According to GGA-PBEsol, the Ce2O2S(11-20) surface (P-3m1, #164) (thickness t = 5.9 Å) has a mean nearest-neighbour (NN) spacing of 2.358 Å, a slab thickness between the outermost nuclei of 3.911 Å and a minimum atomic pair distance r_min of 2.203 Å. As measured, AgAlO2 (P63/mmc) has a volume of 11.09 Å³/atom (diffraction). According to GGA-PBEsol, AgAlO2 (I-42d, #122) has an average volume per atom of 12.5 Å³ per atom.